DFT results

BaSi (barium monosilicide) in Cmcm, -3% equibiaxial strain in (001) by DFT-PBEsol (remark: doubtful) → D(E) averaged from about 0.2 eV below to about 0.2 eV above EF 0.262 states/eV per atom, mean carrier speed at the Fermi energy 2.793 10⁵ m/s
FeAsS (iron arsenide sulfide) in P21/c, biaxially strained by -3% in the (100) plane, cell otherwise fixed by DFT (LDA) (remark: doubtful) → hole effective mass (harmonic mean over directions) 1.243 mₑ, strain energy Es 41.17 meV atom⁻¹
RuNiCo2 in P4/mmm, under an applied pressure of 6 GPa by vdW-DF → magnetic moment per atom 1.0 μ_B/atom
In3GaSe3S in P3m1, -0.75% equibiaxial strain in (0001) by SevenNet-l3i5+D3(BJ) (machine-learned potential) → strain energy Es 0.828 meV atom⁻¹, mean in-plane stress σ∥ (positive = tensile) -0.668 GPa
K2AgF4 (potassium tetrafluoroargentate(II)) in C2/m by r2SCAN+D3(BJ) → volume 16 A^3/atom; vs measured: K2AgF4 (Cmce): volume 17.95 Å³/atom (200 K, diffraction)
NaCl-type lutetium monosulfide by PBE+D3(BJ) → volume 19 A^3/atom; vs measured: volume 19.12 Å³/atom (diffraction)
Zn2InAl3O8 in Cm, -3% equibiaxial strain in (100) by MACE-MPA-0 (machine-learned potential) → volume 10 A^3/atom
In3Ga3Al2As8 in P3m1, +2.4% biaxial strain in the (0001) plane by optB88-vdW → calculated band gap 0.0 eV
γ-titanium monohydride in P42/mmc, biaxially strained by +3% in the (001) plane, cell otherwise fixed by DFT-PBE (remark: without LO-TO splitting) → highest-frequency Γ mode without LO–TO splitting 1335 cm-1
ScSi2NbO8 in I-4m2 by MACE-MPA-0 (machine-learned potential) → K0 199 GPa
SrGeTeS6 in P-31m by DFT-r2SCAN (remark: doubtful) → D(E) averaged from about 0.4 eV below to about 0.4 eV above EF 0.588 states/eV per atom
PtPdSe4 in P21/c by DFT-PBEsol (remark: doubtful: the gap is so narrow that the bands may be crossed or inverted) → calculated band gap 0.1 eV